We ran DFT-LDA on ordered Sc0.75In0.25N (space group Pm-3m) and found that its formation enthalpy is -1.7 eV/atom. When TiMgO3 (space group R3m) is calculated with rigid-ion Morse (force field), the lowest zone-centre optic mode frequency (negative when imaginary) is 95.67 cm-1. When CuAuO (space group Cmme) (P = 1.5 GPa) is calculated with DFT-LDA (remark: doubtful: the gap is so narrow that the bands may be inverted), the average electron effective mass is 0.70 m₀. We ran DFT (PBEsol) on In5GaBi6 (space group P-4m2) (remark: doubtful) and found that its density of states within about 0.4 eV of the Fermi energy is 0.272 states/eV per atom. We ran DFT (PBEsol) on LiCuTa2O6 (space group R32) and found that its calculated smallest valence-to-conduction band gap at the same k-point is 0.922 eV. We ran DFT (PBEsol) on NiCo2Si6 (space group P-3m1) ((0001) biaxial strain, ε = -3.6%) (remark: without LO-TO splitting) and found that its top zone-centre optical mode is 410 cm-1. We ran r2SCAN meta-GGA on Na6SiWO8 (space group P2) ((100) biaxial strain, ε = +1%) and found that its calculated smallest valence-to-conduction band gap at the same k-point is 3.429 eV. When AlB2-type MoB2 is calculated with AM05, the V/N is 9 Å³ per atom. Experimentally, it has a volume of 8.14 Å³/atom (diffraction).